Co3GaZr2 (space group P6_3/mmc, hexagonal) by DFT (PBE) -> atomic volume 14.4 A^3/atom
Ag5NiSn2 (space group Pm, monoclinic) by PET-OMat-S (machine-learned potential) -> atomic volume 18.3 A^3/atom
CGa4 (space group R-3m, rhombohedral), (0001) biaxial strain, ε = +0.5% by DFT (PBE) -> atomic volume 20.0 A^3/atom
Au2P2Si (space group Cmcm, orthorhombic) by DFT (PBE) -> atomic volume 20.0 A^3/atom
normal spinel zinc orthostannate by rigid-ion Morse (force field) -> atomic volume 11.2 A^3/atom
HfZrO4 (HZO) (space group Pc, monoclinic) by MACE-MPA-0 (machine-learned potential) -> atomic volume 12.0 A^3/atom
BaCrSb2 (space group I4/mmm, tetragonal) by DFT (PBEsol) -> atomic volume 28.5 A^3/atom
O6PbSrTi2 (space group Fm-3m, cubic) by DFT (PBEsol) -> atomic volume 11.9 A^3/atom
BaLi2Se2 (space group I4/mmm) by PET-OMat-S (machine-learned potential) -> atomic volume 23.5 A^3/atom
Ga6NP5 (space group C222, orthorhombic), (001) biaxial strain, ε = -1.2% by GFN1-xTB (tight binding) -> atomic volume 20.6 A^3/atom
Al2In3N6Sc (space group Cm, monoclinic) by PET-OMAD-S (machine-learned potential) -> atomic volume 13.5 A^3/atom
NaInO2 (sodium indate) (space group R-3m, rhombohedral) by PBE+D4 -> atomic volume 15.8 A^3/atom
SiGe (space group P63/mmc) by DFT (PBEsol) -> atomic volume 17.6 A^3/atom
Nb2NiSi8Ti5 (space group Pm, monoclinic), (001) biaxial strain, ε = +1% by r2SCAN meta-GGA -> atomic volume 14.9 A^3/atom
HfN4NbZr2 (space group R3m, rhombohedral), +0.75% [0001] uniaxial strain by r2SCAN meta-GGA -> atomic volume 11.7 A^3/atom
N2NbZr (space group P4/mmm, tetragonal) by DFT (PBEsol) -> atomic volume 11.1 A^3/atom
AlCoO6Sb2 (space group Pmm2, orthorhombic) by rev-vdW-DF2 -> atomic volume 12.3 A^3/atom
AlSbO4 (aluminum antimonate) (space group P6_3mc, hexagonal) by DFT (PBEsol) -> atomic volume 23.7 A^3/atom
CSi3 (space group P3m1, trigonal) by MACE-MPA-0 (machine-learned potential) -> atomic volume 14.7 A^3/atom
orthorhombic SRO, (100) biaxial strain, ε = +2.4% by r2SCAN meta-GGA -> atomic volume 12.3 A^3/atom; vs experiment: unstrained SrRuO3 (Pnma): volume = 12.08 Å³/atom (diffraction)
antifluorite Li2Te (space group Fm-3m) by DFT (PBEsol) -> atomic volume 22.2 A^3/atom; vs experiment: volume = 22.93 Å³/atom (diffraction)
GaInP2 (space group P3m1, trigonal) by DFT (PBE) -> atomic volume 23.8 A^3/atom
V4O3F9 (space group C2) by PBE+U -> atomic volume 13.8 A^3/atom
CoCuSn2 (space group P-3m1), -0.5% biaxial strain in the (11-20) plane by PET-MAD-S 1.6 (machine-learned potential) -> atomic volume 17.5 A^3/atom
Sr2TiSnO6 (space group P4/mmm), -0.5% uniaxial strain along [100] by rigid-ion Morse (force field) -> atomic volume 12.7 A^3/atom
GaAl2As3 (space group I-4m2), +1% biaxial strain in the (001) plane by MACE-MPA-0 (machine-learned potential) -> atomic volume 23.7 A^3/atom
rutile (titanium dioxide), (110) biaxial strain, ε = +2.4% by rigid-ion Morse (force field) -> atomic volume 10.8 A^3/atom; vs experiment: unstrained TiO2 (P42/mnm): volume = 10.40 Å³/atom (diffraction)
CaLi4MgSn2 (space group R-3m, rhombohedral) by DFT (PBE) -> atomic volume 19.9 A^3/atom
GaIn5P6 (space group Pm, monoclinic) by PET-OMat-S+D3(BJ) (machine-learned potential) -> atomic volume 24.6 A^3/atom
Cd2ClI3 (space group R-3m, rhombohedral), (0001) biaxial strain, ε = +1.6% by PBE+D3(BJ) -> atomic volume 34.2 A^3/atom
S4WZr (space group I-4, tetragonal) by DFT (PBE) -> atomic volume 26.9 A^3/atom
InGa4AlN6 (space group P3m1) by DFT (PBEsol) -> atomic volume 11.9 A^3/atom